DFT results

Task: estimate the r2SCAN meta-GGA result for Ti2NaO3 (P-3m1).
Answer: mass density 4.45 g/cm³, formation energy ΔEcp relative to the most competing phases 66 meV atom⁻¹, cohesive energy Ec 5.83 eV per atom and DOS(EF) 0.12 per eV per atom

Q: What does HSE06 hybrid DFT give for Li2C2 (Immm)?
A: The calculated minimum direct band gap is 4.72 eV.

Q: What does HSE06 hybrid DFT give for Ta2Ag3Cs6SbTe8Se4 (Fddd)?
A: The calculated E_gap is 0.71 eV.

Task: estimate the vdW-DF-cx result for ScTe3 (P21/m).
Answer: volume 28.4 Å³ per atom

Task: estimate the r2SCAN meta-GGA result for Bi7La7CaTeO32 (P2).
Answer: shear modulus 52 GPa and tensile modulus 135 GPa

Q: What does r2SCAN meta-GGA give for Zn4VZr (P63mc)?
A: The shear modulus is 73 GPa and the tensile modulus is 182 GPa.

Task: estimate the r2SCAN meta-GGA result for Ca2HgO4(10-1) (C2/m).
Answer: specific surface energy 0.62 J m⁻²

Q: What does r2SCAN meta-GGA give for AuAgTi6 (Pm-3)?
A: The bulk modulus B is 134 GPa.

Q: What does r2SCAN meta-GGA give for Si2BP (I-42d)?
A: The ε∞ (r2SCAN) is 10.32.

Task: estimate the r2SCAN meta-GGA result for Zr16N16H (P-6m2) (NM calculation).
Answer: E_f -1.88 eV per atom

Q: What does r2SCAN meta-GGA give for the (20-21) surface of HfTaPd6 (P63/mmc)?
A: The specific surface energy is 1.98 J m⁻².

Q: What does r2SCAN+rVV10 give for Ir3Mg4Ba2 (I4/mmm)?
A: The volume is 22.8 Å³ per atom.

Q: What does r2SCAN meta-GGA give for Tc3Co (P63/mmc)?
A: The bulk modulus B is 298 GPa.

Task: estimate the optB88-vdW result for TeSeO4 (P21).
Answer: volume 14.6 Å³ per atom
Experiment gives TeSeO4 (P1) a volume of 15.14 Å³/atom (diffraction).

Task: estimate the G₀W₀@r2SCAN, with the vacuum from r2SCAN result for Tm8C3S6(2-1-12) (P-31m) (against: TiO2) (remark: 4f levels left out).
Answer: E_vac − E_VBM at the G0W0 level 4.69 eV and G0W0 electron affinity 3.80 eV

Q: What does r2SCAN+rVV10, against HSE06's band edges give for H_i in GaAsSe (Pnma)?
A: The ionisation energy of the defect's deepest level with respect to the closer band edge is 0.74 eV, the depth of the donor charge transition level from the CBM is 0.74 eV, the EA − EV is 1.19 eV and the formation energy of H_i⁺ at the VBM is 0.45 eV.